compound & symmetry & case & theory & shear modulus [GPa] & Young's modulus [GPa] & experimental value \\
\hline
BaHg$_2$Sb$_2$ & P$\bar{3}$m1, no. 164 & - & r2SCAN & 13 & 36 & - \\
Li$_2$ZrAs$_2$ & P$\bar{3}$m1, no. 164 & - & r2SCAN & 46.3 & 111 & - \\
EuNiGa & Pnma & - & r2SCAN & 26 & 70 & - \\
RbNi$_2$AlO$_6$ & P$\bar{3}$1m, no. 162 & - & r²SCAN+rVV10 & 36 & 94 & - \\
KCrTe$_2$ & R$\bar{3}$m, no. 166 & - & r2SCAN & 23 & 57 & - \\
TmNiBeSi & Cmc21 & - & PBE & 60 & 153 & - \\
NbKr$_2$Br$_5$ & P$\bar{1}$, no. 2 & NSP calculation & r²SCAN+rVV10 & 5 & 13 & - \\
HfCuGe$_2$ & P4/nmm, no. 129 & - & r2SCAN & 77.3 & 194 & - \\
BaMnGe & P4/nmm, no. 129 & - & r2SCAN & 23.3 & 56 & - \\
RbTlPbS$_2$ & P2$_1$/m, no. 11 & - & r²SCAN+rVV10 & 10.4 & 27.1 & - \\
vanadium oxyhydroxide & Pna2$_1$, no. 33 & - & r²SCAN+rVV10 & 100 & 249 & - \\
molybdenum mononitride & P$\bar{6}$m2, no. 187 & NSP calculation & r2SCAN & 197 & 501 & MoN (P63mc): shear modulus 190 GPa (ultrasonic sound velocities) \\
Eu$_2$BeSi$_3$ & Fmmm, no. 69 & - & r2SCAN & 61.7 & 144 & - \\
Tl$_4$GeTe$_3$ & Cc, no. 9 & - & r²SCAN+rVV10 & 12 & 31 & - \\
Ba$_2$HfMoO$_6$ & P4/mmm, no. 123 & - & r²SCAN+U & 101 & 254 & - \\
MoZnB & Cmcm & - & r2SCAN & 94 & 241 & - \\
CeNiF$_6$ & R$\bar{3}$, no. 148 & - & r²SCAN+U & 18.6 & 38 & - \\
C40 CrSi2 & P6222 & - & r2SCAN & 176.4 & 416 & shear modulus 153.3 GPa (single crystal), Young's modulus 354.6 GPa (single crystal) \\
EuTaO3 & Pm-3m & - & r2SCAN & 79 & 211 & - \\
NdNi4B & P6/mmm & - & PBE & 72 & 186 & - \\
hexagonal Bi2Ge2Te5 & P-3m1 & - & r²SCAN+rVV10 & 24 & 59 & - \\
EuYON & P4/mmm, no. 123 & - & r2SCAN & 91 & 222 & - \\
SrIr$_2$As$_2$ & I4/mmm, no. 139 & NSP calculation & r2SCAN & 30 & 82 & - \\
TaRuSb & F-43m & - & r2SCAN & 78 & 206 & - \\